Calculations on CdZnSe2 (P3m1) (+1.2% biaxial strain in the (0001) plane) with Stillinger-Weber (force field) yield a cell volume per atom of 25.5 Å^3/atom.

With WC, we obtain for Os2RbO6 (Fd-3m) (-2.25% biaxial strain in the (001) plane) a density of states within about 0.4 eV of the Fermi energy of 0.587 states/eV per atom.

Calculations on MgCd5S6 (P31m) (+1% uniaxial strain along [0001]) with r²SCAN yield a m_e* of 0.19 m_0.

With HSE06@PBE, we obtain for MoMgPb2O6 (I4/m) (-1% biaxial strain in the (001) plane) a computed band gap of 2.93 eV.

With r²SCAN, we obtain for lanthanum scandium oxide (LaScO3) (R-3c) a m_e* of 1.20 m_0.

With MACE-MPA-0 (machine-learned potential), we obtain for LiHZnP2O7 (P-1) (remark: without LO-TO splitting) a highest-frequency Γ mode without LO–TO splitting of 1628 1/cm.

With PBEsol, we obtain for CuNi2Fe (R3m) a density of states within about 0.2 eV of the Fermi energy of 0.997 states/eV per atom, an average v_F of 2.851 10⁵ m/s, a degree of spin polarisation around E_F of -51.01 %, a largest on-site spin moment of 2.312 Bohr magnetons, a directionally averaged bare plasma frequency of 5.462 eV and a Drude plasma frequency for light polarized in the basal plane of 5.773 eV.

With optB88-vdW, we obtain for Al2InBN4 (Cm) a m_e* of 0.33 m_0.

Calculations on MoSeTe (Pm) (+0.8% biaxial strain in the (001) plane) with vdW-DF-C09 yield a cell volume per atom of 23.2 Å^3/atom.

Calculations on alpha-quartz SiO2 (P3221) (-4.5% biaxial strain in the (0001) plane, other dimensions held) with PBE yield a computed band gap of 5.95 eV. Experimentally, unstrained SiO2 (quartz, P3121) has a band gap of 9.0 eV (approximate).

Calculations on CoFeCrSi (F-43m) (at 10 GPa) with PBEsol yield a magnetization M of 0.62 μB per atom. In the lab, CoFeCrSi (alloy, Fm-3m) at ambient pressure shows a saturation moment per atom of 0.705 μB (saturation magnetization).

With PBE, we obtain for MgSrSeTe (R3m) a ΔH_f of -1.40 eV atom⁻¹.

With PBEsol, we obtain for scandium(III) nitride (ScN) (P6_3mc) (on the lattice of InN) a G_H of 51.97 GPa, a VRH Young's modulus of 133.0 GPa, a single-crystal elastic constant C11 of 183.6 GPa, a single-crystal elastic constant C12 of 78.59 GPa and a single-crystal elastic constant C13 of 67.70 GPa.

With PBEsol, we obtain for RuMgO3 (R-3) a cell volume per atom of 10.3 Å^3/atom.

Calculations on Sn2Cu3Ni3 (R3m) (at 3 GPa) with r²SCAN yield a cell volume per atom of 13.0 Å^3/atom.

Calculations on ZrHf3CN3 (Pm) (+2.4% uniaxial strain along [100], other dimensions held) with PBEsol yield a density of states within about 0.2 eV of the Fermi energy of 0.269 states/eV per atom, an E_strained − E_unstrained of 11.29 meV/atom and a stress along the uniaxial loading direction (positive for tension) of 13.00 GPa.

Calculations on AlInS3 (Cm) (-2% uniaxial strain along [010]) with PBE+D3(BJ) yield a static ε_r of 21.6.

With PBE, we obtain for GaInP2 (P3m1) (+1.6% biaxial strain in the (0001) plane, other dimensions held) an E_strained − E_unstrained of 5.544 meV/atom and a mean in-plane stress σ_∥ (positive = tensile) of 2.358 GPa.

With PBE, we obtain for Ru2NbTi (P4/mmm) (+1.2% shear strain between [110] and [001]) a density of states within about 0.2 eV of the Fermi energy of 0.806 states/eV per atom, an average v_F of 3.270 10⁵ m/s, an E_strained − E_unstrained of 0.567 meV/atom and a τ of 1.025 GPa.

Calculations on GeSi7 (Pmm2) (+3% shear strain between [100] and [010]) with r²SCAN yield a frequency of the lowest Γ-point optical mode (negative values denote imaginary frequencies) of 116.1 1/cm.

Calculations on CoPd (R-3m) (-0.75% biaxial strain in the (0001) plane) with AM05 (remark: not the ground state) yield a density of states within about 0.4 eV of the Fermi energy of 1.484 states/eV per atom and a largest on-site spin moment of 1.921 Bohr magnetons. In the lab, unstrained Co0.5Pd0.5 (alloy, Fm-3m) shows an ordered moment of 1.97 μB (for Co, magnetic diffuse neutron scattering).

With PBEsol, we obtain for ErZnPb (F-43m) (+1.5% biaxial strain in the (001) plane) (remark: not the ground state) a magnetization M of 0.78 μB per atom.

Calculations on anti-K2NiF4-type Sr4Sb2O with SevenNet-l3i5 (machine-learned potential) yield a ΔH_f of -1.59 eV atom⁻¹.

With LDA, we obtain for Pb2NaRbBr6 (P4/mmm) a frequency of the lowest Γ-point optical mode (negative values denote imaginary frequencies) of -86.07 1/cm.

With optB88-vdW, we obtain for AlInAsP (P3m1) a cell volume per atom of 25.0 Å^3/atom.

Calculations on SrCr2Si2O8 (P-3c1) with r²SCAN yield a largest on-site spin moment of 2.800 Bohr magnetons.

Calculations on CoCdB2 (Amm2) (at 2.5 GPa) with PBEsol yield a density of states within about 0.2 eV of the Fermi energy of 0.532 states/eV per atom and an average v_F of 3.002 10⁵ m/s.

Calculations on BiSbSTe2 (Cm) (-1.6% biaxial strain in the (100) plane) with PET-OMat-S+D3(BJ) (machine-learned potential) yield a cell volume per atom of 29.4 Å^3/atom.

With PBE0, we obtain for HfGeSi2O8 (I-4m2) (-1% biaxial strain in the (001) plane) a computed band gap of 4.12 eV.

Calculations on ZnCd2SeTe2 (P3m1) with PBEsol (remark: without LO-TO splitting) yield a highest-frequency Γ mode without LO–TO splitting of 216 1/cm.

With PBE, we obtain for ReO3-type tungstia a cell volume per atom of 14.1 Å^3/atom. In the lab, WO3 (P21/c) shows a volume of 13.24 Å³/atom (diffraction).

Calculations on Fe3LaSi2 (P6/mmm) (+2.4% biaxial strain in the (0001) plane, other dimensions held) with MACE-MPA-0 (machine-learned potential) yield an E_strained − E_unstrained of 13.13 meV/atom and a mean in-plane stress σ_∥ (positive = tensile) of 5.417 GPa.